How well do first-principles methods describe Tl3Fe2S4 (Pnma)?

Volume. Experiment gives 24.50 Å³/atom (diffraction). Calculations give 25.15 Å³/atom with DFT (r2SCAN).